How well do first-principles methods describe rhombohedral Y2Fe17 (R-3m)?

Net moment
- experiment: 1.768 μB (saturation moment per atom, powder, 4.2 K, vibrating sample magnetometer)
- calculated, r2SCAN meta-GGA: 2.262 μB/atom

Lattice constant a
- experiment: 8.48 Å ((R) rhombohedral)
- calculated, r2SCAN meta-GGA: 8.557 Å

Lattice constant c
- experiment: 12.45 Å ((R) rhombohedral)
- experiment: 12.38 Å (Th2Zn17 type, X-ray diffraction)
- calculated, r2SCAN meta-GGA: 12.34 Å